MgSn2O5 in Cmcm by LDA+U (remark: doubtful) → orientationally averaged effective hole mass (harmonic average) 2.788 m_e
HfZr2TiO8 in R-3m by DFT-r2SCAN → orientationally averaged effective hole mass (harmonic average) 0.744 m_e
cubic CsPbBr3 in Pm-3m, +0.75% biaxial strain in the (001) plane by DFT (LDA) → orientationally averaged effective hole mass (harmonic average) 0.114 m_e, total energy per atom referenced to zero strain 0.793 meV per atom, average in-plane stress (σ_xx + σ_yy)/2 (tensile > 0) 0.484 GPa [observed: unstrained CsPbBr3 (Pnma): hole mass 0.26 m_e (angle-resolved photoelectron spectroscopy)]
GeSiN2O in Cc, -1.5% isotropic strain within the (001) plane by DFT (LDA) (remark: doubtful) → orientationally averaged effective hole mass (harmonic average) 2.292 m_e
Cd2ZnS2Se in Imm2 by DFT-PBE → orientationally averaged effective hole mass (harmonic average) 0.273 m_e
Ga4AlP5 in Cm, +1% isotropic strain within the (001) plane by DFT-PBEsol → orientationally averaged effective hole mass (harmonic average) 0.212 m_e
CsH2SbO4 in P2_1 by DFT-PBE (remark: doubtful) → orientationally averaged effective hole mass (harmonic average) 8.139 m_e
In2GaAlO6 in P-6m2 by RPBE (remark: doubtful) → orientationally averaged effective hole mass (harmonic average) 1.963 m_e